First-principles data

yttrium copper tin sulfide (Y3CuSnS7) [No. 173] (+3% biaxial strain in the (0001) plane, other dimensions held) was studied in r2SCAN, where its energy difference ΔE with respect to the unstrained lattice equals 17.31 meV per atom and its average in-plane normal stress (+ tensile, − compressive) equals 4.016 GPa. Within PBEsol, BaSnO3 [R-3c] (remark: doubtful: the cell may not be fully relaxed) is found to have a static dielectric constant of 22. In the lab, BaSnO3 (perovskite, Pm-3m) shows a static permittivity of 17. Within r2SCAN+rVV10, calcium magnesium selenide (CaMg5Se6) [No. 12] is found to have a harmonic average of the effective mass of holes over crystal directions of 0.411 m₀. barium mercury selenide (BaHgSe2) [No. 38] (-1% uniaxial strain along [100]) was studied in r2SCAN, where its mean atomic volume equals 32 Å³ per atom. Experiment gives unstrained BaHgSe2 (Pmc21) a volume of 30.76 Å³/atom (153 K, diffraction). In2AlAs3 [P-3m1] was studied in rSCAN, where its mean atomic volume equals 21 Å³ per atom. Y2BiSbS6 [No. 6] was studied in LDA (remark: doubtful), where its harmonic average of the effective mass of holes over crystal directions equals 0.796 m₀. Within HSE06, intermetallic TaCr2 [No. 227] (-2% uniaxial strain along [111]) is found to have a mean atomic volume of 13 Å³ per atom. Experimentally, unstrained TaCr2 (P63/mmc) has a volume of 14.11 Å³/atom (diffraction). Within PBEsol, PdPt2Al3 [P4/mmm] is found to have an in-plane ρλ product of 8.424 10⁻¹⁶ Ω m², a ρ_0λ along c of 10.77 10⁻¹⁶ Ω m² and an isotropic Poisson ratio (VRH) of 0.382. Mg2Al2S3Te2 [No. 164] (-0.8% biaxial strain in the (0001) plane) was studied in MACE-MPA-0+D3(BJ) (machine-learned potential), where its energy difference ΔE with respect to the unstrained lattice equals 1.098 meV per atom and its average in-plane normal stress (+ tensile, − compressive) equals -0.947 GPa. Within r2SCAN, sodium mercury indium bromide (NaHgInBr6) [No. 149] is found to have an E_f of -1.1 eV/atom. Al2CO [P-4m2] (+2% biaxial strain in the (001) plane) was studied in PBEsol, where its mean atomic volume equals 11 Å³ per atom. Li4AgBr5 [R3m] was studied in r2SCAN, where its frequency of the lowest Γ-point optical mode (negative values denote imaginary frequencies) equals 15.94 1/cm, its mean electronic dielectric constant ε_∞ equals 2.887, its mean long-wavelength refractive index equals 1.699 and its n_e − n_o equals -0.003. Within LDA, cadmium lead fluoride (CdPbF6) [No. 148] (+3% biaxial strain in the (0001) plane, other dimensions held) is found to have a calculated bandgap energy of 2.3 eV. intermetallic BaZnInGa2 [No. 44] was studied in vdW-DF-cx, where its density of states within about 0.2 eV of the Fermi energy equals 0.377 states/eV per atom. Sn3S3Se2Te [R3] was studied in PET-OMAD-S+D3(BJ) (machine-learned potential) (remark: doubtful: it relaxed to a cell whose proportions differ from the given one's by over 8%), where its G_H equals 19.80 GPa, its polycrystalline Young's modulus (Hill) equals 51.82 GPa, its elastic stiffness coefficient c11 equals 107.0 GPa, its elastic stiffness coefficient c12 equals 40.06 GPa, its elastic stiffness coefficient c13 equals 32.93 GPa and its elastic stiffness coefficient c33 equals 39.48 GPa. Within PBEsol, Bi2InSe4Cl [No. 12] is found to have a mean atomic volume of 25 Å³ per atom. molybdenum nitride (MoN2) [No. 187] (-1% biaxial strain in the (0001) plane) was studied in PET-MAD-S 1.6 (machine-learned potential), where its mean atomic volume equals 9 Å³ per atom. cesium nitride (CsN3) [No. 123] was studied in PBEsol, where its E_f equals -0.2 eV/atom. Experimentally, CsN3 (I4/mcm) has a formation enthalpy of -9.92 kJ/mol, or -0.0257 eV/atom. Mo2Pt3Ni [P-6m2] was studied in r2SCAN, where its frequency of the lowest Γ-point optical mode (negative values denote imaginary frequencies) equals 53.92 1/cm. Within HSE06, MgGeSe2 [No. 164] is found to have an electron effective mass m* of 0.17 m₀. Within r2SCAN, HfPt2Ga [P63/mmc] (+1.5% biaxial strain in the (11-20) plane, other dimensions held) (remark: without LO-TO splitting) is found to have a top zone-centre optical mode of 213 1/cm. intermetallic HfTiCu [No. 123] was studied in r2SCAN+rVV10, where its E_f equals -0.1 eV/atom. intermetallic Pd7Cd [No. 225] (+2.4% uniaxial strain along [110], other dimensions held) was studied in r2SCAN+D3(BJ), where its density of states within about 0.2 eV of the Fermi energy equals 1.353 states/eV per atom, its energy difference ΔE with respect to the unstrained lattice equals 6.623 meV per atom and its σ_uniaxial (tensile > 0) equals 5.536 GPa. intermetallic CaLiPb [No. 139] was studied in PET-OMAD-S (machine-learned potential), where its E_f equals -0.4 eV/atom. Within M06-SX, intermetallic Mg6SnAl [No. 123] (on the lattice of Mg6GaAl) (remark: doubtful: the k-mesh, or the interpolation on it, may be too coarse) is found to have a density of states within about 0.2 eV of the Fermi energy of 0.306 states/eV per atom. Within TM, intermetallic W2Co3Al [No. 65] is found to have a density of states within about 0.2 eV of the Fermi energy of 0.698 states/eV per atom. scandium telluride (Sc2Te) [No. 139] (-1.5% biaxial strain in the (001) plane) was studied in HISS, where its mean atomic volume equals 22 Å³ per atom. YScAu [I4mm] was studied in HSE06, where its density of states within about 0.2 eV of the Fermi energy equals 0.617 states/eV per atom and its mean Fermi speed equals 4.001 10⁵ m/s. Within GFN1-xTB (tight binding), Pb6CdSTe6 [R3m] (-0.75% biaxial strain in the (0001) plane) is found to have a mean atomic volume of 29 Å³ per atom. Within r2SCAN-L, intermetallic PtNi3Al4 [No. 65] is found to have a density of states within about 0.2 eV of the Fermi energy of 0.384 states/eV per atom. cadmium manganese selenide (Cd2MnSe3) [No. 186] was studied in r2SCAN (remark: not the ground state), where its mass per unit volume equals 5.149 g/cm3, its mean NN distance equals 2.602 Å, its cell length a equals 4.290 Å, its c-axis length equals 20.91 Å and its average nearest-neighbor distance at the 4-coordinate Se site equals 2.624 Å. Within MS1, TaNbCN [No. 186] is found to have an E_f of -0.8 eV/atom.